First-principles data

| compound | symmetry | case | theory | remark | result | experiment |
|---|---|---|---|---|---|---|
| Co$_{2}$InGe | Fm-3m, No. 225 | - | PET-OMat-S (machine-learned potential) | - | single-crystal elastic constant C11 198.5 GPa; single-crystal elastic constant C12 103.8 GPa; single-crystal elastic constant C44 -6.32 GPa | - |
| Na2TaNbO6 | P4/mmm | - | GGA-PBE | - | V/N 12.6 Å3/atom | - |
| NaCl-type CdS | - | - | optB88-vdW | - | V/N 20.7 Å3/atom | CdS (F-43m): volume = 24.81 Å³/atom (diffraction) |
| SnGeSb4S8 | R-3m | - | rVV10 | doubtful | reciprocal of the direction-averaged inverse hole effective mass 0.498 m_e | - |
| IrNiSi$_{4}$ | R-3m, No. 166 | - | DFT-LDA | - | DOS near E$_{F}$ (about ±0.2 eV) 0.228 states/eV per atom | - |
| FeAl | Pm-3m, No. 221 | +2% biaxial strain in the (110) plane, other dimensions held | GGA-PBEsol | - | magnetic moment 0.36 μ_B/atom | - |
| Sc$_{2}$O$_{3}$ | R-3c, No. 167 | - | GW (G0W0 from PBEsol) | - | computed minimum vertical band gap 6.598 eV | Sc2O3 (Ia-3): band gap = 6.0 eV (approximate) |
| Sc$_{6}$AlN$_{7}$ | C2/m, No. 12 | - | GGA-PBEsol | - | G$_{H}$ 161.6 GPa; isotropic Young's modulus in the Voigt–Reuss–Hill (VRH) scheme 388.0 GPa | - |
| Ti2GeO6 | C222 | - | MACE-MPA-0 (machine-learned potential) | - | V/N 19.2 Å3/atom | - |
| Sb$_{2}$Se$_{3}$ | Pnma, No. 62 | -3% uniaxial strain along [001] | PBE+D3(BJ) | - | computed minimum vertical band gap 0.750 eV | unstrained Sb2Se3 (orthorhombic, Pnma): smallest direct gap = 1.17 eV (298 K) |
| rock-salt HgSe | - | - | r²SCAN | - | DOS near E$_{F}$ (about ±0.2 eV) 0.502 states/eV per atom; average Fermi velocity 6.128 10⁵ m/s; G$_{H}$ 18.50 GPa; isotropic Young's modulus in the Voigt–Reuss–Hill (VRH) scheme 50.79 GPa; single-crystal elastic constant C11 88.25 GPa; single-crystal elastic constant C12 55.80 GPa | HgSe (F-43m): shear modulus = 14.8 GPa (isotropic average of measured elastic constants) |
| Ba3ZrHf2O9 | P4/mmm | - | DFT-LDA | - | V/N 14.1 Å3/atom | - |
| RuNiGe$_{4}$ | R-3m, No. 166 | +2% biaxial strain in the (11-20) plane | GGA-PBE | - | computed energy gap 0.00 eV | - |
| TiSiO$_{4}$ | P2, No. 3 | -1.6% uniaxial strain along [010] | HSE | - | computed energy gap 5.81 eV | - |
| NbWS3Se | C2/m | +0.75% biaxial strain in the (100) plane | GFN1-xTB (tight binding) | doubtful: the cells may differ in a second way, such as a distortion that only some of them made, so their differences needn't come from the stated change | V/N 17.2 Å3/atom | - |
| MgNb2O6 | P-421m | +0.75% uniaxial strain along [110] | GGA-PBE | - | computed minimum vertical band gap 2.589 eV | unstrained MgNb2O6 (Pbcn): optical gap = 4.2 eV (single crystal, 15 K, optical absorption edge) |
| SrCaTi$_{2}$O$_{6}$ | P4mm, No. 99 | - | MACE-MPA-0 (machine-learned potential) | - | V/N 12.2 Å3/atom | - |
| Zr$_{4}$Co$_{2}$In$_{5}$ | P2/m, No. 10 | +3% biaxial strain in the (001) plane, other dimensions held | GGA-PBEsol | - | mean NN distance 2.716 Å; minimum first-shell distance around In 2.804 Å; distance from indium to the furthest atom in its first coordination sphere 3.352 Å | - |
| sinoite (Si$_{2}$N$_{2}$O) | - | +2.4% uniaxial strain along [010] | GGA-PBE | - | lowest zone-centre optic mode frequency (negative when imaginary) 166.1 cm⁻¹; ⟨ε$_{∞}$⟩ 3.362; mean long-wavelength refractive index 1.833 | unstrained Si2N2O (sinoite, Cmc21): refractive index = 1.855 (at 589 nm, middle principal value) |
| La2RuAlO6 | Fm-3m | - | HSE | - | maximum atom-resolved spin moment 0.590 Bohr magnetons | - |
| InGa$_{2}$AlO$_{6}$ | R3, No. 146 | - | GGA-PBE | - | average electron effective mass 0.24 m_e | - |
| Mo$_{3}$WSe$_{8}$ | Imm2, No. 44 | - | GFN1-xTB (tight binding) | - | reciprocal of the direction-averaged inverse hole effective mass 0.982 m_e | - |
| Cu$_{6}$GaSn | Pmm2, No. 25 | - | PBEsol+D3(BJ) | - | DOS near E$_{F}$ (about ±0.2 eV) 0.281 states/eV per atom | - |
| ZrTi$_{2}$N$_{3}$ | Immm, No. 71 | - | DFT-LDA | - | DOS near E$_{F}$ (about ±0.2 eV) 0.422 states/eV per atom | - |
| NbTaO$_{4}$ | Cm, No. 8 | - | PBE+D3(BJ) | - | DOS near E$_{F}$ (about ±0.2 eV) 0.557 states/eV per atom | - |
| Si$_{4}$GeCSn$_{2}$ | Cm, No. 8 | +1.5% biaxial strain in the (001) plane | TPSS | - | V/N 21.5 Å3/atom | - |
| YbMg$_{2}$Bi$_{2}$ | P-3m1, No. 164 | +2.4% biaxial strain in the (0001) plane, other dimensions held | HSE | 4f levels left out | computed minimum vertical band gap 0.588 eV | unstrained YbMg2Bi2 (P-3m1): band gap = 0.3 eV (powder, thermal gap from Arrhenius fit of intrinsic resistivity) |
| Ti$_{2}$Co$_{2}$Cd | P4/mbm, No. 127 | - | GGA-PBE | - | a 7.125 Å; unit-cell parameter c 2.882 Å | - |
| Cs$_{2}$Se | P6$_{3}$/mmc, No. 194 | - | HSE06@PBE | - | computed energy gap 2.70 eV | - |
| K$_{2}$BrI | P4/mmm, No. 123 | +4.5% shear strain between [100] and [001] | GGA-PBE | - | computed minimum vertical band gap 3.362 eV | - |
| cubic AlV$_{2}$O$_{4}$ | - | started as Imma | GGA-PBEsol | not the ground state; doubtful | total-energy difference E − E_Fd-3m -0.05 meV per atom | - |
| diamond (C) | - | - | optB88-vdW | without LO-TO splitting | highest phonon wavenumber at q = 0 (without LO–TO splitting) 1286 cm⁻¹ | highest zone-centre phonon = 1332 cm⁻¹ (diamond, single crystal, T2g, Raman) |